DFT results

indium gallium zinc oxide (space group R3m), ε_biax = -1% in the (0001) plane
functional: DFT-PBEsol
calculated direct gap E_g,dir: 1.154 eV
measured: unstrained InGaZnO4 (R-3m): band gap = 3.27 eV (powder, optical gap)

LiLaTiO4 (space group P4/nmm), -1.5% biaxial strain in the (001) plane
functional: DFT-PBE
calculated direct gap E_g,dir: 2.465 eV

W3MoO12 (space group I4mm), uniaxial strain ∥ [001]: +0.8%
functional: HSE06@PBE
calculated direct gap E_g,dir: 1.993 eV

GeBiSb3Te7 (space group P3m1)
functional: DFT (LDA)
remark: doubtful: the gap is so narrow that the bands may be crossed or inverted
calculated direct gap E_g,dir: 0.033 eV